Simulation summary

| formula | symmetry | system | functional | remark | computed E_gap [eV] | experiment |
|---|---|---|---|---|---|---|
| monoclinic BiSbTe2Br2 | Pm | - | r²SCAN+D3(BJ) | - | 1.16 | - |
| tetragonal LaVO4 | I41/amd | - | WC | - | 3.06 | LaVO4 (P21/c): optical gap 3.4 eV (roughly, from a Tauc plot that assumes an indirect gap, at room temperature, by diffuse reflectance, on a polycrystal) |
| PtSe2 | Fd-3m | on the lattice of PtS2 | r²SCAN0 | - | 1.50 | PtSe2 (1T, P-3m1): band gap 0.62 eV (film, bilayer, scanning tunneling spectroscopy) |
| rock-salt barium sulfide | - | - | DFT-PBEsol | - | 2.04 | band gap 3.8 eV (rock salt, indirect) |
| orthorhombic TiLi2K2Te4 | C222 | - | DD-RSH-CAM | - | 2.44 | - |
| tetragonal WTa2B2 | P4/mbm | - | hybrid DFT (HSE06) | - | 0.00 | - |
| trigonal CoLaPoO6 | P312 | +1.5% equibiaxial strain in (0001) | DFT (r2SCAN) | - | 1.16 | - |
| monoclinic CuIrCoBa | Cm | - | HISS | - | 0.00 | - |
| Hf2SnBi3 | P-4m2 | - | hybrid DFT (HSE06) | - | 0.00 | - |
| Sr2YAuO6 | Fm-3m | on the lattice of Ba2YAuO6 | optPBE-vdW | - | 1.57 | - |
| monoclinic Pb2Si2CGe3 | Cm | - | DFT-PBEsol | - | 0.00 | - |
| K3InP2 | Ibam | - | r²SCAN+D4+SOC | - | 1.27 | - |
| orthorhombic PdOsLa2 | Amm2 | - | DFT-PBEsol | doubtful: it relaxed to a cell whose proportions differ from the given one's by over 8% | 0.00 | - |
| monoclinic Rb3Cs5Te4 | Pm | - | DFT-PBEsol | - | 1.76 | - |
| triclinic SnBa4Ge3O12 | P1 | - | DD-RSH-CAM | - | 6.70 | - |
| tetragonal PtRh2YB | P4/mmm | - | hybrid DFT (HSE06) | - | 0.00 | - |